First-principles data

Compound  Symmetry  Case  lab value  Theory  Result
GaAl7N8  P3m1  -  -  PBE  unit cell dimension a 3.139 Å; lattice parameter c 20.19 Å; density ρ 3.571 g/cm³; average nearest-neighbor distance ⟨dNN⟩ 1.909 Å; min. Ga–1NN distance 1.936 Å; maximum first-shell bond length around gallium 1.990 Å
orthorhombic ordered GaAs0.6Sb0.4  Imm2, no. 44  -  -  PBE  unit cell dimension a 4.205 Å; b 21.02 Å; lattice parameter c 5.915 Å; density ρ 5.189 g/cm³; average nearest-neighbor distance ⟨dNN⟩ 2.524 Å
Ba4VRe2O12  R-3m  -  -  PBE+U  unit cell dimension a 5.757 Å; lattice parameter c 28.09 Å
hexagonal GeSb4Te7  P-3m1, no. 164  biaxial ε∥ = +3%, (0001) plane  unstrained GeSb4Te7 (hexagonal layered 12-layer stack, P-3m1): a = 4.24, c = 23.8 Å (powder X-ray diffraction); unstrained GeSb4Te7 (trigonal, P-3m1): density 6.503 g/cm³ (calculated from lattice parameters)  rev-vdW-DF2  unit cell dimension a 4.432 Å; lattice parameter c 22.91 Å; density ρ 6.192 g/cm³; average nearest-neighbor distance ⟨dNN⟩ 3.065 Å; min. Sb–1NN distance 3.054 Å; maximum first-shell bond length around antimony 3.219 Å
trigonal SbGa5P3As3  P3m1, no. 156  under 4.5 GPa pressure  -  PBE  unit cell dimension a 3.886 Å; lattice parameter c 20.60 Å; density ρ 4.859 g/cm³; average nearest-neighbor distance ⟨dNN⟩ 2.402 Å; mean bond length between the Sb site and its 4 nearest neighbours 2.746 Å
hexagonal ordered SrBr1.5I0.5  P-6m2, no. 187  -  -  LDA  unit cell dimension a 5.140 Å; lattice parameter c 11.91 Å; density ρ 3.303 g/cm³; average nearest-neighbor distance ⟨dNN⟩ 2.936 Å; min. Br–1NN distance 2.865 Å; maximum first-shell bond length around bromine 2.967 Å
PtNiSi2  Pmc21  +2.4% biaxial strain in the (010) plane  -  PBE  unit cell dimension a 3.584 Å; b 11.44 Å; lattice parameter c 5.531 Å; density ρ 9.083 g/cm³; average nearest-neighbor distance ⟨dNN⟩ 2.363 Å; min. Ni–1NN distance 2.335 Å
Sc2Fe4O9  P21/c  -  -  PBE+U  unit cell dimension a 6.488 Å; b 8.452 Å; lattice parameter c 6.563 Å; ∠(a, c) of the conventional cell 90.10 deg
linzhiite (FeSi2)  -  -  a = 2.679, c = 5.12 Å (tetragonal FeSi2 type), density 4.99 g/cm³ (ferdisilicite (tetragonal))  PBEsol  unit cell dimension a 2.678 Å; lattice parameter c 5.109 Å; density ρ 5.075 g/cm³; average nearest-neighbor distance ⟨dNN⟩ 2.337 Å
orthorhombic PrCoBi  Pnma, no. 62  -  -  PBE  unit cell dimension a 7.566 Å; b 4.661 Å; lattice parameter c 7.867 Å
PbSnHf2O6  P4/mmm  at 6 GPa  -  PBEsol  unit cell dimension a 4.059 Å; lattice parameter c 8.118 Å; density ρ 9.672 g/cm³; average nearest-neighbor distance ⟨dNN⟩ 2.196 Å; min. Sn–1NN distance 2.863 Å; maximum first-shell bond length around tin 2.870 Å
rhombohedral ordered SnSi2.5Ge2.5C  R3m, no. 160  under uniaxial strain of +2% in the [0001] direction  -  PBE  unit cell dimension a 3.833 Å; lattice parameter c 68.21 Å; density ρ 4.391 g/cm³; average nearest-neighbor distance ⟨dNN⟩ 2.288 Å; min. Si–1NN distance 1.926 Å; maximum first-shell bond length around silicon 2.452 Å
WMoAl10  P312  +0.5% uniaxial strain along [1-100]  -  PBE  unit cell dimension a 4.929 Å; lattice parameter c 8.878 Å; density ρ 4.902 g/cm³; average nearest-neighbor distance ⟨dNN⟩ 2.754 Å; min. Mo–1NN distance 2.749 Å; maximum first-shell bond length around molybdenum 2.852 Å
orthorhombic ordered Hf0.25Zr0.75O2  C222, no. 21  biaxial ε∥ = +1.5%, (100) plane  -  LDA  unit cell dimension a 5.503 Å; b 10.71 Å; lattice parameter c 5.697 Å; density ρ 5.740 g/cm³; average nearest-neighbor distance ⟨dNN⟩ 2.048 Å; min. Zr–1NN distance 2.054 Å
Hf3S4Se2  P-3m1  +1% biaxial strain in the (0001) plane  -  PBE+D3(BJ)  unit cell dimension a 3.674 Å; lattice parameter c 17.53 Å; density ρ 6.661 g/cm³; average nearest-neighbor distance ⟨dNN⟩ 2.587 Å; min. Se–1NN distance 2.657 Å; maximum first-shell bond length around selenium 2.657 Å
hexagonal ordered Mg0.5Zn0.5  P-6m2, no. 187  biaxial ε∥ = +1.5%, (0001) plane  -  LDA  unit cell dimension a 3.043 Å; lattice parameter c 4.341 Å; density ρ 4.280 g/cm³; average nearest-neighbor distance ⟨dNN⟩ 2.792 Å; min. Zn–1NN distance 2.792 Å; maximum first-shell bond length around zinc 3.043 Å